DFT results

Crystal & Space group & System & Method & Remark & Result & observed \\
\hline
IrPd & P4/mmm & - & MACE-MPA-0 (machine-learned potential) & - & lowest optical-branch frequency at the BZ center (negative for an imaginary mode) 142.7 cm-1 & - \\
In$_2$RuLi (110) & Fm-3m & 9.1 Å film & DFT-r2SCAN & - & D(E) averaged from about 0.2 eV below to about 0.2 eV above E$_F$ 0.442 states/eV per atom & - \\
SiGe & Iba2 & - & DFT-PBE & doubtful & D(E) averaged from about 0.2 eV below to about 0.2 eV above E$_F$ 0.133 states/eV per atom & - \\
thortveitite-type Mg2As2O7 & C2/m & - & DFT-r2SCAN & - & calculated band gap 4.31 eV & - \\
BN & P-6m2 & - & DFT-HSE06 & - & calculated band gap 5.63 eV & optical gap = 6.04 eV (deep-UV cryogenic micro-photoluminescence of the exciton) \\
VZrB$_4$ & Immm & - & DFT-r2SCAN & doubtful: it includes the strain energy of another functional's geometry & enthalpy of formation -0.81 eV atom⁻¹ & - \\
beta-HgS (110) & F-43m & 16.7 Å film & DFT-r2SCAN & - & CBM depth below vacuum 5.23 eV & - \\
AlGaBi$_2$O$_6$ & R3 & Sn$_{Bi}$ defect (site 1 of 2), 1 in 8 & PBE0+D3(BJ)-ATM & doubtful & calculated max. energy gap near E$_F$ 2.112 eV & - \\
W3MoS4Se4 & Pmm2 & Sb substituting for Se (site 1 of 2), 1 in 8 & DFT (LDA) & doubtful & net spin magnetisation per cell 0.325 μB; maximum spin magnetic moment on a single atom 0.078 μB & - \\
tiemannite (HgSe) & - & (110) surface, 15.5 Å film & DFT-PBEsol & - & CBM depth below vacuum 5.24 eV & - \\
V6GaSi & Pm-3 & As substituting for Si, 1 in 4 & DFT-PBE & - & substitution energy 0.05 eV & - \\
NbTiO$_4$ & I-4m2 & neutral V$_{Nb}$ defect, 30-atom cell, from the pure elements & DFT-PBE & - & defect formation enthalpy ΔH$_f$ 1.17 eV & - \\
NiAs-type MgTe & P63/mmc & (10-10) surface, 14.7 Å film & DFT (LDA) & - & ionization potential 5.84 eV & - \\
A15 Cr$_3$Si & - & - & LAK & - & D(E) averaged from about 0.4 eV below to about 0.4 eV above E$_F$ 0.630 states/eV per atom & - \\
Ti$_2$NiMnO$_6$ & R3 & neutral V$_{Mn}$ defect, 40-atom cell & DFT-PBE & - & average outward breathing displacement of the defect's nearest neighbours 0.097 Å; maximum atomic displacement in the host lattice 0.200 Å & - \\
orthorhombic Ag2SO4 & Fddd & (001) surface, 6.1 Å film & DFT (LDA) & doubtful: it includes the strain energy of another functional's geometry & surface energy per unit area 0.61 J m-2 & - \\